Simulation summary

According to r2SCAN, the (100) surface plane of TiNiGe2 (Pmn2_1) (5.8 Å film) has a workfunction of 4.6 eV. According to PBE, Hg2Zn3Te2SSe2 (Cm) has an avg. distance from Te to its 4 NNs of 2.732 Å. At the PBE level, the (0001) surface plane of 2H-Ag (12.0 Å film) shows a mean nearest-neighbor separation of 2.928 Å, a film thickness (nucleus to nucleus) of 9.574 Å and a minimum distance between any two atoms of 2.926 Å. At the LDA level, an In_Mo center (site 2 of 2) in TiMoN2 (P3m1) (1 in 8) (remark: doubtful: it includes the strain energy of another functional's geometry) shows a substitution energy E_sub of 3.9 eV. At the revPBE level, the (001) surface plane of VO2(B) (6.2 Å film) shows a workfunction of 4.1 eV. Experimentally, VO2 (P21/c) has a work function of 4.81 eV. According to PBEsol, In2AlGaO6 (R3) has a polycrystalline longitudinal sound velocity of 6.681 km s⁻¹, an isotropic aggregate V_S of 3.627 km s⁻¹ and a θ_D from elastic constants of 547.6 K. At the PBE0@PBE level, the (001) surface plane of LaNbO4 (I4_1/a) (11.5 Å film) shows a calculated direct gap E_g,dir of 6.742 eV. As measured, LaNbO4 (C2/c) has an optical gap of 4.35 eV (from a fit that allows for excitons, at an unstated temperature, by diffuse reflectance, on a powder). According to PET-OMAD-S+D3(BJ) (machine-learned potential), the (001) surface plane of cristobalite-type GeO2 (P4_12_12) (5.5 Å film) has a surface energy of 1.7 J/m².